- PdTe2 [P-3m1], -0.75% uniaxial strain along [0001]: LDA (remark: without LO-TO splitting) highest optical phonon frequency at Γ 189 cm-1
- SrCaO2 [P4/mmm]: rigid-ion Morse (force field) (remark: without LO-TO splitting) highest optical phonon frequency at Γ 493 cm-1
- Al2 Hg1 [Fm$\bar{3}$m], constrained to the AuAl$_2$ lattice: LDA (remark: without LO-TO splitting) highest optical phonon frequency at Γ 289 cm-1
- As2 Rh1 Ru1 Sr1 [I$\bar{4}$m2]: HSE (remark: without LO-TO splitting) highest optical phonon frequency at Γ 278 cm-1
- Cd5 Hg1 S3 Se3 [P3m1]: Stillinger-Weber (force field) (remark: without LO-TO splitting) highest optical phonon frequency at Γ 366 cm-1
- ScRh3B2 [P6/mmm], +4.5% shear strain between [0001] and [1-100]: PET-OMAD-S (machine-learned potential) (remark: without LO-TO splitting) highest optical phonon frequency at Γ 666 cm-1
- B1 Li1 Pt2 [P$\bar{3}$m1]: r²SCAN (remark: without LO-TO splitting) highest optical phonon frequency at Γ 465 cm-1
- F1 Na3 Te1 [Pm$\bar{3}$m], uniaxially strained by +3.6% along [111]: GGA-PBEsol (remark: without LO-TO splitting) highest optical phonon frequency at Γ 225 cm-1
- AuO2F6 [P-1], at 1 GPa: r²SCAN+D3(BJ) (remark: without LO-TO splitting) highest optical phonon frequency at Γ 1819 cm-1
- Al4 As1 P3 [Amm2]: PET-MAD-S 1.6 (machine-learned potential) (remark: without LO-TO splitting) highest optical phonon frequency at Γ 424 cm-1
- Ge1 Pt1 V1 [P2$_1$/m]: r²SCAN (remark: without LO-TO splitting) highest optical phonon frequency at Γ 316 cm-1
- As1 Be4 Na4 P3 [Imm2]: PET-MAD-S 1.6 (machine-learned potential) (remark: without LO-TO splitting) highest optical phonon frequency at Γ 666 cm-1
- Cd5 S2 Se2 Te1 [R3m]: r²SCAN (remark: without LO-TO splitting) highest optical phonon frequency at Γ 285 cm-1
- Co2PtAl3 [P4/mmm]: r²SCAN (remark: without LO-TO splitting) highest optical phonon frequency at Γ 393 cm-1
- S1 Se2 Te1 Zn4 [Pmm2]: MACE-MPA-0+D3(BJ) (machine-learned potential) (remark: without LO-TO splitting) highest optical phonon frequency at Γ 288 cm-1
- Ge1 Hf1 O8 Sn2 [Pmmm]: GGA-PBEsol (remark: without LO-TO splitting) highest optical phonon frequency at Γ 816 cm-1
- Cd2 Hg1 Se1 Te2 [Cm], strained +1.12% in shear between [001] and [010]: GGA-PBEsol (remark: without LO-TO splitting) highest optical phonon frequency at Γ 176 cm-1
- La1 Mn2 P4 Ru2 Y1 [C222]: r²SCAN (remark: without LO-TO splitting) highest optical phonon frequency at Γ 449 cm-1
- half-Heusler TaFeSb: r²SCAN (remark: without LO-TO splitting) highest optical phonon frequency at Γ 275 cm-1
- H1 Mg1 P1 Ra1 [P3m1], (0001) in-plane biaxial strain of -0.5%: r²SCAN+D3(BJ) (remark: without LO-TO splitting) highest optical phonon frequency at Γ 1046 cm-1
- Mg2 P1 Rb2 Sb1 [P4mm]: PET-OMat-S (machine-learned potential) (remark: without LO-TO splitting) highest optical phonon frequency at Γ 290 cm-1
- L12 NbRu3 [Pm-3m]: LDA (remark: without LO-TO splitting) highest optical phonon frequency at Γ 214 cm-1
- Ag1 Al2 Cu1 S2 Te2 [C2]: r²SCAN (remark: without LO-TO splitting) highest optical phonon frequency at Γ 402 cm-1
- RhPtAl2 [Cmmm]: N12 (remark: without LO-TO splitting) highest optical phonon frequency at Γ 324 cm-1
- La2 Sn1 Te1 [R$\bar{3}$m]: PET-OMat-S (machine-learned potential) (remark: without LO-TO splitting) highest optical phonon frequency at Γ 127 cm-1
- Mg$_3$N$_2$ (trimagnesium dinitride) [P6$_3$/mmc], (0001) in-plane biaxial strain of -0.75%: LDA (remark: without LO-TO splitting) highest optical phonon frequency at Γ 685 cm-1
- Cl1 Cs2 F1 [R$\bar{3}$m]: SevenNet-0 (machine-learned potential) (remark: without LO-TO splitting) highest optical phonon frequency at Γ 158 cm-1
- Al2 Pd1 [P$\bar{6}$2m]: r²SCAN (remark: without LO-TO splitting) highest optical phonon frequency at Γ 365 cm-1
- CdHgSe2 [P4/mmm]: r²SCAN (remark: without LO-TO splitting) highest optical phonon frequency at Γ 160 cm-1
- Ag2 Ge1 Hg1 S1 Se3 [Cm], (001) in-plane biaxial strain of +1%: PET-OMAD-S (machine-learned potential) (remark: without LO-TO splitting) highest optical phonon frequency at Γ 334 cm-1
- alpha-elemental tin, +1% equibiaxial strain in (110), other strain components zero: r²SCAN (remark: without LO-TO splitting) highest optical phonon frequency at Γ 184 cm-1; vs measured: Sn (diamond cubic (alpha-Sn), Fd-3m): highest zone-centre phonon 198 cm⁻¹ (film, 300 K, Raman spectroscopy)
- As2 Cd1 P2 Sn2 Zn1 [C2], uniaxially strained by +1% along [001]: GGA-PBEsol (remark: without LO-TO splitting) highest optical phonon frequency at Γ 321 cm-1